1. AsSb [C2/m]: HSE12s calculated E$_{gap}$ 0.0 eV; vs measured: AsSb (R3m): band gap = 0 eV (metallic, no gap)
2. Zn$_3$CdGa$_2$N$_2$O$_4$ [P1], +1.5% [100] uniaxial strain: hybrid DFT (HSE06) calculated E$_{gap}$ 2.1 eV
3. SO$_2$ [Aea2]: B1WC calculated E$_{gap}$ 4.4 eV
4. C$_5$H$_5$ClIN [P2$_1$/m], -0.75% [001] uniaxial strain: evGW0@PBEsol calculated E$_{gap}$ 4.8 eV
5. In2AuSb [Amm2]: OFR2 calculated E$_{gap}$ 0.0 eV
6. YGaSiGe [P4/mmm]: HISS+SOC calculated E$_{gap}$ 0.0 eV
7. TaHf$_7$ [I4/mmm], at the lattice parameters of TaNb$_7$: hybrid DFT (HSE06) calculated E$_{gap}$ 0.0 eV
8. ZrTiNi2Au2Al2 [P3m1]: DFT-PBEsol calculated E$_{gap}$ 0.0 eV
9. TiNbGaC [P$\bar{6}$m2]: hybrid DFT (HSE06) calculated E$_{gap}$ 0.0 eV
10. Ge$_2$H$_6$O$_2$S [Cmcm], -1.5% [010] uniaxial strain: evGW0@r2SCAN calculated E$_{gap}$ 5.6 eV
11. Tl2Se5 [C2/m]: hybrid DFT (HSE06) calculated E$_{gap}$ 0.8 eV
12. SrBiFeNbO$_6$ [R3], (0001) biaxial strain, ε$_∥$ = -2.25%, ε$_⊥$ = 0: PBE0-1/3 calculated E$_{gap}$ 3.6 eV
13. LuAl$_2$CNO [R$\bar{3}$m]: hybrid DFT (HSE06) calculated E$_{gap}$ 1.1 eV
14. SnPb$_2$TeO$_4$Br$_2$ [Amm2], biaxially strained by +2.4% in the (100) plane: hybrid DFT (HSE06) calculated E$_{gap}$ 2.3 eV
15. CoPd$_2$Ni$_5$ [Cmmm]: DFT-PBEsol calculated E$_{gap}$ 0.0 eV
16. Ni3InSnS2 [R-3m], -1.5% biaxial strain in the (0001) plane: HISS calculated E$_{gap}$ 0.0 eV